First-principles data

1. Ba2NiO6Ta in Fm-3m: r2SCAN meta-GGA largest atomic moment 1.12 μB, magnetisation 0.09 T, size of the spin polarisation at Fermi level 100 %, lead of parallel spins over the best other order 5 meV per magnetic atom
2. B4MnZr in Pbam: r2SCAN meta-GGA largest atomic moment 1.86 μB, magnetisation 0.00 T, size of the spin polarisation at Fermi level 0.0 %, lead of parallel spins over the best other order -8 meV per magnetic atom
3. MnTi2Cl6 in P-31m: r2SCAN+U+rVV10 (remark: the magnetic order is undecided) largest atomic moment 4.48 μB, magnetisation 0.00 T
4. O4P2SV in P4/n: r2SCAN+U largest atomic moment 2.08 μB, magnetisation 0.00 T, lead of parallel spins over the best other order -22.5 meV per magnetic atom
5. monoclinic wolframite-type copper(II) tungstate in P2/c: r2SCAN meta-GGA largest atomic moment 0.68 μB, magnetisation 0.00 T, lead of parallel spins over the best other order -15 meV per magnetic atom; vs expt.: CuWO4 (P-1): ordered moment = 0.67 μB (for Cu)
6. Co2NbGa in Fm-3m: r2SCAN meta-GGA largest atomic moment 1.18 μB, magnetisation 0.45 T, size of the spin polarisation at Fermi level 100 %, lead of parallel spins over the best other order 121 meV per magnetic atom; vs expt.: saturation moment per atom = 0.347 μB (L2_1)
7. RbCoO2 in Pbca: r2SCAN+U largest atomic moment 2.69 μB, magnetisation 0.00 T, lead of parallel spins over the best other order -249 meV per magnetic atom
8. AsCuFeO5 in C2/c: r2SCANh largest atomic moment 4.01 μB, magnetisation 0.00 T, lead of parallel spins over the best other order -48 meV per magnetic atom